Simulation summary

zirconium(IV) bromide (ZrBr4) (space group No. 13), +3% (001) biaxial strain
functional: HSE06@PBE
calculated smallest direct gap: 4.294 eV

B2 nickel monoaluminide, at 12 GPa
functional: r²SCAN
density of states N(E) averaged over approximately E_F ± 0.2 eV: 0.374 states/eV per atom
avg. Fermi velocity v_F: 7.876 10⁵ m/s
melting point: 2508 K
measured: NiAl (B2, Pm-3m) at ambient pressure: melting point = 1682 °C (DTA)

lead zirconate titanate 50/50 (Pb2ZrTiO6) (space group No. 25), -0.8% (001) biaxial strain
functional: PBEsol
distance from Pb to its farthest first-shell neighbor: 2.885 angstrom
strain perpendicular to the (001) plane: 1.377 %

ordered CeTe0.5S0.5 (space group No. 123)
functional: PBE
remark: doubtful
magnetization M: 0.4 μB/atom

elpasolite cesium sodium indium chloride, -0.8% (001) biaxial strain
functional: PBEsol
E_strained − E_unstrained: 0.743 meV/atom
average in-plane normal stress (+ tensile, − compressive): -0.414 GPa

HfWO5 (space group Pm), at 5 GPa
functional: r²SCAN
a-axis length: 6.356 angstrom
unit-cell edge length b: 3.746 angstrom
unit-cell parameter c: 7.312 angstrom
mass per unit volume: 8.441 g/cm3
average nearest-neighbor distance: 1.886 angstrom
mean distance d_avg of the 6 nearest atoms from the Hf site: 2.056 angstrom

Pb4SSeTe2 (space group No. 25), -1.6% (001) biaxial strain
functional: PBE
E_strained − E_unstrained: 4.382 meV/atom
average in-plane normal stress (+ tensile, − compressive): -1.401 GPa

trilithium bismuthide (Li3Bi) (space group No. 194), ε_[0001] = -2.4%, uniaxial
functional: PBE0
calculated smallest direct gap: 2.239 eV

α-magnesium dichloride, at 4 GPa
functional: MACE-MPA-0+D3(BJ) (machine-learned potential)
remark: without LO-TO splitting
highest-frequency Γ mode without LO–TO splitting: 338 cm⁻¹

ZrSr2O4 (space group No. 55), +0.5% (010) biaxial strain
functional: PBE
distance from Sr to its farthest first-shell neighbor: 2.962 angstrom
strain perpendicular to the (010) plane: -0.521 %

GaSc3H12 (space group No. 166)
functional: PBEsol
lowest optical-branch frequency at the BZ center (negative for an imaginary mode): -238.5 cm⁻¹

hexagonal La2O3 (space group P-3m1), -3% biaxial strain in the (11-20) plane
functional: MACE-MPA-0 (machine-learned potential)
cell volume per atom: 16 Å^3/atom
measured: unstrained La2O3 (Ia-3): volume = 18.62 Å³/atom (diffraction)